r2SCANh predicts that LuO(OH) (No. 11) has a formation enthalpy of -2.86 eV atom⁻¹. DFT-PBE predicts that MgB4N4 (No. 164) has a density of 3.38 g cm⁻³, an energy relative to competing phases of 359 meV atom⁻¹ and a cohesion energy of 6.05 eV atom⁻¹. DFT-PBE gives HgSc2O4 (No. 227) a V/N of 13.7 Å³/atom. DFT-PBE predicts that monoclinic KClO3 has a V/N of 18.9 Å³/atom. In experiments on it, the volume is 17.05 Å³/atom (diffraction). DFT-HSE06 gives CuBe2AlSe4 (No. 82) a magnetization M of 0.00 μ_B/atom. DFT-HSE06 gives NaNpGeO6 (No. 149) a theoretical band-gap energy of 2.86 eV. DFT-r2SCAN gives LiErS2 (P63mc) (remark: 4f moments left out) a magnetization M of 0.00 μ_B/atom. DFT-PBEsol predicts that LaPt3Be2 (No. 191) has a density of 13.42 g cm⁻³ and a DOS(EF) of 0.30 per eV per atom. DFT-r2SCAN predicts that ThC6 (No. 166) has a magnetization M of 0.00 μ_B/atom. DFT-r2SCAN gives Mn3Cr2O8 (No. 1) a formation enthalpy of -2.16 eV atom⁻¹. r2SCAN+U predicts that Sr2Co2O5 (Amm2) has a theoretical minimum direct energy gap of 1.43 eV. r2SCAN+D4 gives SbAs3Se4F6 (No. 11) a formation enthalpy of -1.36 eV atom⁻¹.